Calculated properties

At the rev-vdW-DF2 level, ReSeTe (#2) shows a calculated VBM–CBM gap of 0.61 eV.
According to HSE06+D3(BJ), C₁₂H₁₄N₄O₆Zn (#2) has a calculated VBM–CBM gap of 4.00 eV.
At the r²SCAN level, RuNiCu (Imm2) (at 10 GPa) shows a calculated VBM–CBM gap of 0.00 eV.
At the vdW-DF2 level, Sn₂InCu₄Sb (#139) shows a calculated VBM–CBM gap of 0.00 eV.
At the r²SCAN level, NiPt₂Fe₈Mn (#25) shows a calculated VBM–CBM gap of 0.00 eV.
At the HSE06+D3 level, CIP (#59) shows a calculated VBM–CBM gap of 3.62 eV.
At the HSE level, ZnGaSnSb3 (Imm2) (remark: doubtful) shows a calculated VBM–CBM gap of 0.22 eV.
At the r²SCAN level, MnCo3Pd (Imm2) shows a calculated VBM–CBM gap of 0.00 eV.
At the HSE level, Zr₄C₂TeSe (#187) shows a calculated VBM–CBM gap of 0.00 eV.
According to HSEsol, NiPt₂Mg (#123) (spins antiparallel between neighbouring (100) planes) has a calculated VBM–CBM gap of 0.00 eV.
At the TASK level, Ga₂Al₂Co₂Mn (#99) shows a calculated VBM–CBM gap of 0.00 eV.
At the rVV10 level, C₇H₉NO₂Se (#1) (+2.4% strain along the [001] axis, no transverse cell relaxation) (remark: doubtful: the cell isn't fully relaxed) shows a calculated VBM–CBM gap of 3.79 eV.
At the HSE level, BiFeO₄ (#88) (under 1.5 GPa pressure) (remark: doubtful: the run may have ended in a false, metastable or unconverged electronic or spin state) shows a calculated VBM–CBM gap of 0.00 eV.
According to GGA-PBEsol, NbFeBiSrO₆ (#146) has a calculated VBM–CBM gap of 0.00 eV.
At the r2SCAN0 level, magnesium orthotitanate (#74) (under biaxial strain of -2.4% in the (010) plane) shows a calculated VBM–CBM gap of 6.16 eV.
According to r²SCAN, PtPd₂Ti₃Ge₂Si (#38) (under uniaxial strain of +2% in the [001] direction) has a calculated VBM–CBM gap of 0.00 eV.
At the HSE06+D3(BJ) level, C₄H₁₀S (#1) shows a calculated VBM–CBM gap of 5.24 eV.
At the B1WC level, AlGa₂N₂P (#44) shows a calculated VBM–CBM gap of 1.14 eV.
According to HISS, Pd₄RuTa (#216) (keeping the TaRuNi₄ lattice) has a calculated VBM–CBM gap of 0.00 eV.
According to r²SCAN, SrPtH4 (Immm) (+3.38% shear strain between [001] and [100]) has a calculated VBM–CBM gap of 2.01 eV.
According to PBEsol+DMFT, Ag2CuInS4 (I-42m) (+1.6% biaxial strain in the (001) plane, other dimensions held) has a calculated VBM–CBM gap of 0.00 eV.
According to HSE, CoZr4N5 (I4/m) (spins ferromagnetic) has a calculated VBM–CBM gap of 0.00 eV.
According to r2SCAN0, FeSi-type RuGe (+1.5% strain along the [001] axis, no transverse cell relaxation) (remark: doubtful) has a calculated VBM–CBM gap of 1.30 eV. Measurements on unstrained RuGe (B20 cubic, P213) find a band gap of 0.15 eV (ceramic, electrical resistivity).
At the r²SCAN level, GaZnRuIr (#216) (+2% biaxial strain in (110), no Poisson relaxation) shows a calculated VBM–CBM gap of 0.00 eV.
According to mBJ, Zn₂Mg₂S₃Se (#160) has a calculated VBM–CBM gap of 3.49 eV.
At the SCAN level, Al₄PbBaSe₄Te₄ (#21) shows a calculated VBM–CBM gap of 2.08 eV.
According to r²SCAN, In₅Te₆ (#12) (-4.5% biaxial strain in (010), no Poisson relaxation) has a calculated VBM–CBM gap of 0.00 eV.
According to GFN1-xTB (tight binding), tungsten diselenide (#205) (under 8 GPa pressure) has a calculated VBM–CBM gap of 0.00 eV. Experiment gives WSe2 (phase not stated) a band gap of 1.2 eV (indirect, bulk, p-type).
According to rVV10, CoLaGe (#129) (under biaxial strain of -0.75% in the (001) plane) has a calculated VBM–CBM gap of 0.00 eV.
At the TASK level, V2FeGa (Ama2) shows a calculated VBM–CBM gap of 0.00 eV.
At the LDA level, ordered FeSi₀.₂₅Ge₀.₇₅ (#229) shows a calculated VBM–CBM gap of 0.00 eV.
At the vdW-DF-cx level, rock-salt magnesium sulfide shows a calculated VBM–CBM gap of 2.88 eV.